PBE gives a rutile germanium(IV) oxide(001) slab (film thickness 7.3 Å) an electron affinity of 6.6 eV.
rSCAN gives a freestanding sheet of WSSe (P-3m1, no. 164) (layer count 3) (remark: doubtful) an electron affinity of 4.4 eV.
When ZrSe2 (P-3m1) is measured, the electron affinity is 5.02 eV ((001) face, photoemission threshold minus known band gap). PBE predicts that a freestanding sheet of zirconium(IV) selenide (P63/mmc, no. 194) (layer count 3) has an electron affinity of 5.7 eV.
PBEsol predicts that a hexagonal trilithium phosphide(10-10) slab (film thickness 3.6 Å) has an electron affinity of 2.2 eV.